Task: estimate the HSE06 result for KInS (space group P21/m) (+3% biaxial strain in the (001) plane).
Answer: calculated E_g 1.3 eV

Q: What does PET-OMAD-S (machine-learned potential) give for zinc blende InN?
A: The mean atomic volume is 16 Å³/atom.
In experiments on InN (P63mc), the volume is 15.39 Å³/atom (diffraction).

Task: estimate the r²SCAN+SOC result for B19 WIr (space group Pmma) (-0.8% biaxial strain in the (001) plane).
Answer: calculated E_g 0.0 eV

Task: estimate the PBEsol result for PbCd2STe2 (space group P3m1).
Answer: mean atomic volume 33 Å³/atom

Q: What does PET-MAD-S 1.6 (machine-learned potential) give for ordered Cd0.8Zn0.2S0.8Te0.2 (space group I-4m2)?
A: The mean atomic volume is 26 Å³/atom.

Q: What does HSE06 give for chalcopyrite CdSnP2?
A: The calculated minimum direct band gap is 1.166 eV.
Experimentally, CdSnP2 (I-42d) has a band gap of 1.17 eV (chalcopyrite, 298 K, direct).

Q: What does rVV10 give for NbBSe (space group R-3m)?
A: The electronic density of states near the Fermi level (within about 0.2 eV) is 0.247 states/eV per atom.

Q: What does r²SCAN give for GaAl2As3 (space group I-4m2) (+2% uniaxial strain along [001])?
A: The calculated minimum direct band gap is 1.722 eV.

Q: What does PBEsol give for RbNaZnSe2 (space group I-4m2)?
A: The static ε_r is 16.

Task: estimate the SCAN0 result for GaAlN2 (space group P4/mmm) (+3% uniaxial strain along [100], other dimensions held).
Answer: calculated E_g 3.3 eV

Q: What does r²SCAN give for TiAl3 (space group Pmmm) (on the lattice of NiAl3)?
A: The electronic density of states near the Fermi level (within about 0.2 eV) is 0.485 states/eV per atom, the mean magnitude of the group velocity on the Fermi surface is 3.494 10⁵ m/s, the direction-averaged ω_p is 4.079 eV and the ρ × λ (directional average) is 14.95 10⁻¹⁶ Ω m².

Task: estimate the PBEsol result for PtNiAgAl3 (space group P4mm) (on the lattice of PtNiCuAl3).
Answer: calculated E_g 0.0 eV

Task: estimate the BEEF-vdW result for CuInTeS (space group Cc).
Answer: E_mix (ref. CuInS2 and CuInTe2, both I-42d) 24.15 meV atom⁻¹

Task: estimate the PBEsol result for Rh2PdAl (space group I4/mmm).
Answer: electronic density of states near the Fermi level (within about 0.2 eV) 1.220 states/eV per atom, mean magnitude of the group velocity on the Fermi surface 2.355 10⁵ m/s, G_Hill 78.92 GPa, Young's modulus (Voigt–Reuss–Hill average) 211.9 GPa, elastic stiffness constant C11 286.6 GPa and elastic stiffness constant C12 187.6 GPa

Q: What does r²SCAN+D3(BJ) give for HfSe3 (space group P21/m) (+0.75% uniaxial strain along [010])?
A: The unit-cell edge length a is 5.392 Å, the cell parameter along the b axis is 3.752 Å, the cell length c is 9.440 Å, the crystal density is 7.288 g/cm^3, the avg. NN distance r_NN is 2.533 Å and the d_min(Hf–first shell) is 2.712 Å.
When HfSe3 (P21/m) is measured, a = 5.379 Å (295 K, powder X-ray diffraction, on the paper's own axes).

Task: estimate the LDA result for ordered Sr0.5Ca0.5Cl2 (space group P4/mmm) (1 + 1 superlattice).
Answer: mean high-frequency relative permittivity 3.169, polarization-averaged long-wavelength refractive index 1.780 and birefringence (n_e − n_o) 0.002

Task: estimate the AM05 result for MgSe2 (space group R-3m) (+2.4% biaxial strain in the (0001) plane).
Answer: electronic density of states near the Fermi level (within about 0.2 eV) 0.078 states/eV per atom, elastic strain energy 7.275 meV atom⁻¹ and average of the two in-plane principal stresses (tension taken as positive) 1.935 GPa

Task: estimate the vdW-DF2 result for SrZrN2 (space group R-3m) (+2.4% biaxial strain in the (0001) plane).
Answer: calculated E_g 0.5 eV

Q: What does r²SCAN give for Pd5Ga (space group P-62m)?
A: The phonon-limited basal-plane resistivity at 300 K is 12.18 μΩ-cm, the c-axis electron-phonon resistivity at 300 K is 17.77 μΩ-cm, the λ_e-ph is 0.232 and the mean free path l_e of conduction electrons at 300 K is 10.91 nm.

Q: What does r²SCAN+SOC give for CaLaZn (space group I4mm)?
A: The mean atomic volume is 31 Å³/atom.

Task: estimate the r²SCAN result for TiMoRu6 (space group P4/mmm).
Answer: mean atomic volume 14 Å³/atom

Task: estimate the r²SCAN result for ordered Ge0.8Sn0.2Te (space group R-3m).
Answer: formation energy per atom 0.0 eV/atom

Q: What does SevenNet-0 (machine-learned potential) give for V3Rh2Pt (space group P4/mmm)?
A: The elastic stiffness constant C44 is 75.38 GPa, the Poisson's ratio from the Hill-averaged bulk and shear moduli is 0.408, the aggregate compressional wave velocity V_P is 5.250 km s⁻¹, the polycrystalline shear wave velocity is 2.073 km s⁻¹ and the Θ_D (elastic) is 290.6 K.

Q: What does PBEsol on HSE06 bands+SOC give for As2Se3 (space group P-3m1)?
A: The electron mobility (directional average, 300 K) is 388.4 cm²/(V s), the ab-plane electron mobility μ_e at T = 300 K is 520.4 cm²/(V s), the μ_e along c at 300 K is 124.6 cm²/(V s), the orientation-averaged mobility of holes at 300 K is 62.46 cm²/(V s), the basal-plane hole mobility at 300 K is 63.82 cm²/(V s) and the μ_h,c (300 K) is 59.74 cm²/(V s).
Measurements on As2Se3 (phase not stated) find an electron mobility of 15 cm²/(V s) (300 K) and a hole mobility of 45 cm²/(V s) (300 K).

Q: What does WC give for ordered PbSnS0.5Se1.5 (space group Pmm2) (-1.5% uniaxial strain along [010])?
A: The mean atomic volume is 27 Å³/atom.

Task: estimate the LDA result for post-perovskite MgSiO3.
Answer: mean atomic volume 8 Å³/atom
In experiments on MgSiO3 (Pbca), the volume is 10.41 Å³/atom (diffraction).

Task: estimate the PBEsol result for MgV2O6 (space group C2/m).
Answer: lowest q = 0 optical phonon frequency ν_opt (minus sign if imaginary) 90.34 1/cm, direction-averaged lattice contribution to the thermal conductivity at 300 K 2.925 W m-1 K-1 and isotopically pure lattice thermal conductivity κ_pure at 300 K, averaged over x, y and z 2.931 W m-1 K-1

Q: What does rigid-ion Morse (force field) give for Ca2Ge3O8 (space group C2/m)?
A: The lowest q = 0 optical phonon frequency ν_opt (minus sign if imaginary) is 102.3 1/cm.

Q: What does PBEsol give for CuNiSn (space group P4/nmm)?
A: The lowest q = 0 optical phonon frequency ν_opt (minus sign if imaginary) is 91.33 1/cm, the phonon-limited basal-plane resistivity at 300 K is 8.981 μΩ-cm, the c-axis electron-phonon resistivity at 300 K is 6.924 μΩ-cm, the λ_e-ph is 0.270 and the mean free path l_e of conduction electrons at 300 K is 11.12 nm.

Q: What does PET-OMat-S (machine-learned potential) give for SrLiAs (space group P-6m2)?
A: The elastic stiffness constant C44 is 16.14 GPa, the Poisson's ratio from the Hill-averaged bulk and shear moduli is 0.222, the aggregate compressional wave velocity V_P is 4.247 km s⁻¹, the polycrystalline shear wave velocity is 2.537 km s⁻¹ and the Θ_D (elastic) is 288.0 K.

Q: What does PBEsol give for T′-La2CuO4 (space group I4/mmm) (-2% biaxial strain in the (001) plane)?
A: The mean atomic volume is 14 Å³/atom.
Experimentally, unstrained La2CuO4 (Cmce) has a volume of 13.58 Å³/atom (diffraction).

Q: What does PET-OMat-S (machine-learned potential) give for trigonal AgC2N3 (remark: doubtful: it relaxed to a cell whose proportions differ from the given one's by over 8%)?
A: The mean atomic volume is 18 Å³/atom.
As measured, AgC2N3 (Pnma) has a volume of 14.53 Å³/atom (diffraction).